* TaSiO4 (space group C2/m): HSE06 hybrid DFT calculated min. direct gap 1.64 eV, calculated density 7.85 g cm⁻³, energy above the lowest-energy combination of other phases 171 meV atom⁻¹
* monoclinic TaMg2La3O9 (space group P2_1/c, monoclinic): r2SCAN meta-GGA heat of formation -3.47 eV atom⁻¹
* tetragonal SiO2 (space group P4_122, tetragonal): r2SCAN meta-GGA calculated min. direct gap 6.35 eV [observed: SiO2 (P42/mnm): optical gap = 8.75 eV (single crystal, 290 K, optical absorption threshold)]
* orthorhombic BeSiAs2 (space group Pmc2_1, orthorhombic), (010) surface: r2SCAN meta-GGA ionisation energy 5.15 eV
* K2ZnSiTe4 (space group I-42m): r2SCAN meta-GGA V/N 32.2 Å^3/atom
* cubic SnInPd2 (space group Fm-3m, cubic): r2SCAN meta-GGA V/N 17.9 Å^3/atom
* Sc3NbBe4Si4 (space group P-3m1), spin-orbit: if heavy: r2SCAN meta-GGA ρ(300 K) for 8 nm × 8 nm wire (r2SCAN, SOC-corrected where applicable) 42.2 μΩ cm
* tetragonal CuNiCaP2 (space group I-4m2, tetragonal): r2SCAN meta-GGA heat of formation -0.80 eV atom⁻¹
* Ca2CdTe3 (space group P-3m1): HSE06 hybrid DFT calculated min. direct gap 2.38 eV
* tetragonal ZnAg2SiTe4 (space group I-4, tetragonal): r2SCAN+rVV10 V/N 29.3 Å^3/atom
* monoclinic Be4ZnO5 (space group P2_1, monoclinic): r2SCAN meta-GGA shear modulus 126 GPa, Young modulus 314 GPa
* triclinic SnTiTl4O6 (space group P-1, triclinic): Boltzmann equation in r2SCAN+U mean relative phonon linewidth at 300 K (BTE, r2SCAN+U) 16.6 %